{"compound": "monoclinic Cd3Zn2STe4", "space_group": "Cm, monoclinic", "system": "-1.2% isotropic strain within the (010) plane", "method": "hybrid DFT (HSE06)", "average volume per atom [Å3/atom]": 30.1}
{"compound": "Hg2Cd2SeTe3", "space_group": "Fmm2", "method": "DFT (LDA)", "average volume per atom [Å3/atom]": 32.2}
{"compound": "rhombohedral Ba2LaRuO6 (barium lanthanum ruthenium oxide)", "space_group": "R-3, rhombohedral", "system": "uniaxial [11-20] strain of -1%", "measured": "unstrained Ba2LaRuO6 (P-1): volume = 15.59 Å³/atom (diffraction)", "method": "DFT (PBEsol)", "remark": "not the ground state", "average volume per atom [Å3/atom]": 15.3}
{"compound": "TiNi2", "space_group": "Fd-3m", "system": "+0.8% uniaxial strain along [001]", "method": "DFT (r2SCAN)", "average volume per atom [Å3/atom]": 12.3}
{"compound": "cubic MgInGa4S8 (magnesium indium gallium sulfide)", "space_group": "F-43m, cubic", "system": "uniaxial [111] strain of -1%", "method": "hybrid DFT (HSE06)", "average volume per atom [Å3/atom]": 19.9}
{"compound": "orthorhombic intermetallic LuIrCoIn", "space_group": "Imm2, orthorhombic", "method": "PET-OMat-S (machine-learned potential)", "average volume per atom [Å3/atom]": 17.1}
{"compound": "orthorhombic Sc2Y3AlN6 (scandium yttrium aluminum nitride)", "space_group": "Cmmm, orthorhombic", "method": "DFT (PBEsol)", "average volume per atom [Å3/atom]": 12.4}
{"compound": "Nb5Ni", "space_group": "Cmmm", "system": "at 15 GPa", "measured": "Nb5Ni (Fd-3m) at ambient pressure: volume = 16.44 Å³/atom (diffraction)", "method": "r²SCAN+rVV10", "average volume per atom [Å3/atom]": 15.5}
{"compound": "monoclinic LaHgHfP3 (lanthanum mercury hafnium phosphide)", "space_group": "P2_1/m, monoclinic", "method": "MACE-MPA-0 (machine-learned potential)", "average volume per atom [Å3/atom]": 21.6}
{"compound": "tetragonal NbSiAs", "space_group": "P4/nmm, tetragonal", "system": "-2% isotropic strain within the (110) plane", "measured": "unstrained NbSiAs (P4/nmm): volume = 16.04 Å³/atom (diffraction)", "method": "DFT (r2SCAN)", "average volume per atom [Å3/atom]": 15.7}
{"compound": "orthorhombic ZnCdHg2SeTe3", "space_group": "Pmm2, orthorhombic", "method": "rev-vdW-DF2", "average volume per atom [Å3/atom]": 33.1}
{"compound": "trigonal Ta3ZrW2C3 (tantalum zirconium tungsten carbide)", "space_group": "P3m1, trigonal", "method": "PET-OMat-S (machine-learned potential)", "average volume per atom [Å3/atom]": 13.9}